compound, space group, system, method, average volume per atom [Å3/atom], experiment
cubic CdTe, No. 216, (111) plane strained biaxially by +2.25%, DFT (PBEsol), 34.8, unstrained CdTe (F-43m): volume 34.01 Å³/atom (diffraction)
vacancy-ordered double perovskite Rb2PtCl6, Fm-3m, -, DFT (PBEsol), 26.8, volume 26.81 Å³/atom (diffraction)
antiperovskite InNi3N, -, -, DFT (PBEsol), 11.2, -
B3SbAs2, No. 44, -, PET-OMAD-S (machine-learned potential), 14.9, -
Rb2SiF6, No. 225, -, DFT-LDA, 14.5, -
GaBPSb, No. 156, -, rSCAN, 19.3, -
CaF2-type Ga2Pt, -, (110) plane strained biaxially by -3%, r2SCAN meta-GGA, 17.0, unstrained Ga2Pt (Fm-3m): volume 17.21 Å³/atom (diffraction)
GaBP2, No. 156, (0001) plane strained biaxially by +3.6%, DFT-LDA, 16.5, -
BAlN2, No. 115, -, RPBE, 8.2, -
CsCl-type CdSc, -, -, SCAN, 21.4, -
Ti, No. 225, (111) plane strained biaxially by +0.8%, PET-OMAD-S (machine-learned potential), 16.8, unstrained Ti (P63/mmc): volume 17.66 Å³/atom (diffraction)
antifluorite Mg2Si, -, under uniaxial strain of -1.5% in the [110] direction, DFT (PBEsol), 20.8, unstrained Mg2Si (Fm-3m): volume 21.34 Å³/atom (diffraction)
Zr2VB6, R-3m, -, PET-OMAD-S (machine-learned potential), 9.3, -
2H-SnS2, No. 164, (0001) plane strained biaxially by +0.8%, PBE+D3(BJ), 22.7, -
ordered Hf0.5Ti0.5C, No. 123, -, DFT-LDA, 11.0, -
lithium gallium sulfide (LiGaS2), No. 122, -, DFT (PBEsol), 19.7, LiGaS2 (Pna21): volume 19.90 Å³/atom (diffraction)
L12 Al3Lu, -, -, PET-OMAD-S (machine-learned potential), 17.9, -
rhombohedral LaAlO3, R-3c, at 3 GPa, SCAN, 10.7, LaAlO3 (R-3c) at ambient pressure: volume 10.85 Å³/atom (diffraction)
c-BN, -, under uniaxial strain of +3% in the [110] direction, DFT (PBEsol), 6.0, unstrained BN (F-43m): volume 5.91 Å³/atom (diffraction)
B1 LiF, -, -, WC, 8.3, volume 8.17 Å³/atom (diffraction)
zinc-blende HgTe, -, external pressure of 8 GPa, optB88-vdW, 31.1, HgTe (F-43m) at ambient pressure: volume 33.70 Å³/atom (diffraction)
B11 ZrAg, P4/nmm, +3.6% uniaxial strain along [110], DFT (PBEsol), 19.7, unstrained ZrAg (P4/nmm): volume 19.85 Å³/atom (diffraction)
rutile-type SiO2, -, external pressure of 7.5 GPa, rigid-ion Morse (force field), 8.2, "SiO2 (P42/mnm) at ambient pressure: volume 7.77 Å³/atom (300 K, diffraction)"
tungsten germanide (WGe), No. 187, -, r2SCAN meta-GGA, 15.8, -
ceria (CeO2), Fm-3m, at 6 GPa, rev-vdW-DF2, 13.2, CeO2 (Fm-3m) at ambient pressure: volume 13.20 Å³/atom (diffraction)
Au-Sn compound Au5Sn, No. 155, under uniaxial strain of +2.4% in the [0001] direction, DFT (PBEsol), 18.0, unstrained Au5Sn (R32): volume 17.88 Å³/atom (diffraction)
hafnium tantalum carbide (HfTaC2), No. 123, -, DFT (PBE), 11.8, -
B2 AlRh, No. 221, -, DFT-LDA, 12.9, -
strontium chloride (SrCl2), No. 58, -, PET-OMAD-S (machine-learned potential), 32.5, SrCl2 (Fm-3m): volume 28.23 Å³/atom (diffraction)
Li-Mg-Pd-Sn compound LiMgPdSn, No. 216, -, DFT-LDA, 16.0, volume 16.54 Å³/atom (diffraction)
w-AlN, -, (0001) plane strained biaxially by +2%, DFT-LDA, 10.5, unstrained AlN (P63mc): volume 10.43 Å³/atom (diffraction)
Ni-Al compound NiAl, No. 166, -, DFT (PBEsol), 11.7, NiAl (Pm-3m): volume 11.96 Å³/atom (diffraction)